Calculated properties

DFT-PBEsol predicts that NaMg2AlS4 [I-42m, no. 121] has a bulk modulus of 45 GPa.
MACE-MPA-0 (machine-learned potential) predicts that ordered Pd5Mg0.5Zn0.5 [C2/m, no. 12] (remark: without LO-TO splitting) has a highest zone-center phonon frequency of 243 cm⁻¹.
DFT (LDA) predicts that NaYSSe [R3m] has a hole mass (harmonic mean over directions) of 0.481 m_e.
DFT-r2SCAN gives In2Al2NAs3 [Cm, no. 8] a calculated band gap of 0.00 eV.
MACE-MPA-0 (machine-learned potential) gives Be4S3O [P-43m, no. 215] a volume of 12.3 Å³ per atom.
AM05 gives ordered W0.5Mo0.5Si [P4mm, no. 99] a formation energy of -0.45 eV per atom.
DFT-HSE06 predicts that ordered Zn0.5Cd0.5Se0.75Te0.25 [Pm, no. 6] has a volume of 27.5 Å³ per atom.
r2SCAN+D3(BJ) predicts that AlIn2Se2S2 [C2/m, no. 12] has a volume of 21.6 Å³ per atom.
r2SCAN+SOC predicts that Ba2CaAu [Amm2] has a density of states within about 0.2 eV of the Fermi level of 0.983 states/eV per atom and a mean Fermi velocity of 2.577 10⁵ m/s.
DD-r2SCANH+SOC predicts that Hf2SnS4Se2 [Cm, no. 8] has a calculated smallest direct gap of 1.639 eV.
DFT-r2SCAN predicts that bixbyite In2O3 (+2.4% (001) biaxial strain) (remark: without LO-TO splitting) has a highest zone-center phonon frequency of 601 cm⁻¹. As measured, In2O3 (Ia-3) has a highest zone-centre phonon of 636 cm⁻¹ (at 10 K, by Raman spectroscopy, on a single crystal).
SevenNet-0 (machine-learned potential) predicts that ordered Mg0.6Zn0.4Se0.4Te0.6 [Imm2, no. 44] (at the lattice parameters of Cd3Zn2Se2Te3) has a lowest optical phonon at the zone centre (negative if imaginary) of 38.42 cm⁻¹.
DFT-r2SCAN gives ZrSnS2Se2 [Imm2, no. 44] a lowest optical phonon at the zone centre (negative if imaginary) of 33.82 cm⁻¹, a mean lattice thermal conductivity at 300 K of 1.407 W/(m K) and a mean lattice thermal conductivity at 300 K with a single isotope of each element of 1.411 W/(m K).
WC gives TiTaNi2Si2 [Amm2, no. 38] a calculated band gap of 0.00 eV.
DFT-r2SCAN gives GeS2 [Pna21, no. 33] a formation energy of -0.40 eV per atom. In the lab, GeS2 (phase not stated) shows a formation enthalpy of -125.4 kJ/mol, or -0.4332 eV/atom (298 K).
DFT-PBEsol predicts that MgAgAs-type TiPtGe (+0.8% (001) biaxial strain) has an energy relative to the unstrained cell of 1.154 meV/atom and a mean in-plane stress, positive in tension of 1.516 GPa.
AM05 gives Au3Cu2Ag [C2/m] a density of states within about 0.4 eV of the Fermi level of 0.269 states/eV per atom.
HSEsol gives ordered Hg0.5Zn0.5SnSb2 [I-4, no. 82] a volume of 32.1 Å³ per atom.
HSE06+BSE predicts that Be4Si3CN8 [C2] (-3.6% uniaxial strain along [001], other dimensions held) has a refractive index at 589 nm with excitons of 2.170.
r2SCAN+D3(BJ) predicts that Pt3ZrS5Te3 [P3m1, no. 156] has a lowest optical phonon at the zone centre (negative if imaginary) of 21.78 cm⁻¹.
DFT-HSE06 predicts that Zn7Se4S2Te [Cm] has a formation energy of -0.85 eV per atom.
DFT-PBEsol gives 3R-ScCuO2 (-2.4% strain along [1-100], no Poisson relaxation) a static dielectric constant of 13.1.
r2SCAN+SOC gives Zr2AgZn [P4/mmm] a density of states within about 0.2 eV of the Fermi level of 0.904 states/eV per atom and a mean Fermi velocity of 3.514 10⁵ m/s.
DFT (LDA) gives alpha-CO [P213, no. 198] (under an applied pressure of 0.5 GPa) (remark: without LO-TO splitting) a highest zone-center phonon frequency of 2146 cm⁻¹. Experimentally, CO (P213) at ambient pressure has a highest zone-centre phonon of 2139 cm⁻¹ (Raman scattering).